DFT results

CaF2-type NiSi2 (pressure: 3 GPa) was studied in r²SCAN, where its density of states within about 0.2 eV of the Fermi level equals 0.270 states/eV per atom and its mean Fermi velocity equals 7.108 10⁵ m/s.

hexagonal Na3Sb [P63/mmc] was studied in PBE0@PBE, where its theoretical band gap equals 1.61 eV. When it is measured, the band gap is 1.1 eV (hexagonal, n-type photocathode).

Within PET-OMAD-S (machine-learned potential), Cd3SeTe2 [Cm] (Cm configuration, 44% heteroatomic pairs) is found to have a volume of 32.1 Å³/atom.

Within PBE, SnGe3Si2N8 [Pm] is found to have a theoretical band gap of 2.03 eV.

chalcopyrite CuInS2 [I-42d] (-2% biaxial strain in the (100) plane) was studied in PBE, where its lattice constant c equals 11.01 Å, its density equals 4.676 g/cm³, its mean distance to the nearest neighbour equals 2.365 Å, its shortest distance from In to its first shell of neighbours equals 2.508 Å, its longest distance from In to its first shell of neighbours equals 2.511 Å and its strain normal to the (100) plane equals 2.566 %. As measured, unstrained CuInS2 (chalcopyrite, I-42d) has c = 11 Å and a density of 4.75 g/cm³.

Within PBE, IrPd3 [P-6m2] (pressure: 2 GPa) is found to have a density of states at the Fermi level of 1.755 states/eV per atom.

Within LDA, GeC [R-3m] (in the SiC lattice) (remark: doubtful: the gap is so narrow that the bands may be crossed or inverted) is found to have a theoretical smallest direct gap of 2.124 eV.

Li2TaNbSe6 [R3] was studied in HSE06@PBE, where its theoretical smallest direct gap equals 1.723 eV.

Within GLLB-SC, zinc blende CdS (ε_biax = -0.75% in the (110) plane) is found to have a hole mass (harmonic mean over directions) of 0.381 m_e. When unstrained CdS (phase not stated) is measured, the hole mass is 0.8 m_e (weighted average).

Within PBE, BaRhAgAs2 [I-4m2] (ε_biax = -1.5% in the (001) plane) (remark: doubtful) is found to have a strain normal to the (001) plane of 2.807 %.

Within PBE, VRh2As12 [C2/c] is found to have a net magnetic moment of 0.00 μB/atom.

Within PBE, CoMnP [P-62m] (+1.5% [1-100] uniaxial strain) is found to have a density of states within about 0.2 eV of the Fermi level of 0.469 states/eV per atom, a spin polarisation near the Fermi level of -46.62 % and a largest spin moment on one atom of 2.973 μB.

anatase HfO2 was studied in rVV10, where its bulk modulus equals 183 GPa. Experimentally, HfO2 (PbCl2 type, Pnma) has a bulk modulus of 340 GPa.

Within LDA, BiNbTe4 [P-6m2] is found to have a formation energy of -0.14 eV/atom.

CoPt [P63/mmc] was studied in PET-OMat-S (machine-learned potential), where its shear modulus (Hill average) equals 95.67 GPa, its Young's modulus (Hill average) equals 247.7 GPa, its elastic constant C11 equals 354.9 GPa, its elastic constant C12 equals 145.4 GPa, its elastic constant C13 equals 115.7 GPa and its elastic constant C33 equals 345.2 GPa. In the lab, CoPt (phase not stated) shows a Young's modulus of 196.13 GPa (tempered after quenching, partly ordered).

Cs2CuCoF6 [Fm-3m] was studied in PBEsol, where its formation energy equals -2.08 eV/atom.

Within LDA, Fe3CoNi8 [P2/m] (+3% biaxial strain in (010), no Poisson relaxation) is found to have a mean distance to the nearest neighbour of 2.459 Å, a shortest distance from Ni to its first shell of neighbours of 2.460 Å and a longest distance from Ni to its first shell of neighbours of 2.530 Å.

SrSnHf2O6 [P4/mmm] was studied in PBEsol, where its theoretical band gap equals 3.00 eV.

Li2MnCl4 [Fmmm] (ε_biax = -1.5% in the (001) plane) was studied in PBEsol (remark: doubtful), where its hole mass (harmonic mean over directions) equals 3.545 m_e.

Within PBEsol, γ-SnF2 [P41212] (+4.5% [001] uniaxial strain) is found to have a mean transverse strain of -0.969 %.

Within r²SCAN, a sheet of Ga4TeSeS2 is found to have a hole mass (harmonic mean over directions) of 0.215 m_e.

Cu2CdSnO4 [P4mm] was studied in rVV10, where its formation energy equals -0.79 eV/atom.

Within GFN1-xTB (tight binding), CoNiSi4 [R-3m] (+0.5% uniaxial strain along [1-100]) is found to have a volume of 14.2 Å³/atom.

Li4Cl3Br [Cmmm] (-3% uniaxial strain along [100], other dimensions held) was studied in revPBE, where its energy relative to the unstrained cell equals 3.149 meV/atom and its uniaxial stress, positive in tension equals -1.724 GPa.

Within PBE, Ba3Ti2SnO9 [Cmmm] (-2.4% [100] uniaxial strain) (remark: doubtful) is found to have a hole mass (harmonic mean over directions) of 1.198 m_e.

Na3VO4 [I-42m] (+2.4% biaxial strain in the (001) plane) was studied in PBEsol, where its theoretical band gap equals 3.80 eV.

Within SevenNet-0 (machine-learned potential), delafossite YCuO2 [R-3m] (+1% uniaxial strain along [0001]) is found to have an energy relative to the unstrained cell of 0.965 meV/atom and a uniaxial stress, positive in tension of 1.978 GPa.

Zr4TaNbMo2N8 [Fmm2] (ε_biax = +2% in the (001) plane) was studied in PBE, where its density of states within about 0.4 eV of the Fermi level equals 0.353 states/eV per atom.

Within HSE06@PBE, elpasolite Cs2LiYCl6 (uniaxial [001] strain of -2.4%, laterally clamped) is found to have a theoretical band gap of 6.51 eV. When unstrained Cs2LiYCl6 (Fm-3m) is measured, the band gap is 7.5 eV (estimate from optical spectroscopy).

Within PBEsol, corundum V2O3 (ε_biax = +0.75% in the (0001) plane) (remark: doubtful) is found to have a density of states within about 0.2 eV of the Fermi level of 0.315 states/eV per atom and a spin polarisation near the Fermi level of 34.00 %.

TaZn3 [Pm-3m] was studied in r²SCAN, where its density equals 10.63 g/cm³, its mean distance to the nearest neighbour equals 2.751 Å, its lattice constant a equals 3.890 Å and its mean distance from the Zn site to its 12 nearest neighbours equals 2.751 Å.

Within HSE06@PBE, GeBi2Sb2Se7 [P3m1] (remark: doubtful: the step to a band edge, which was taken from another method's bands, may not hold here) is found to have a theoretical band gap of 0.33 eV.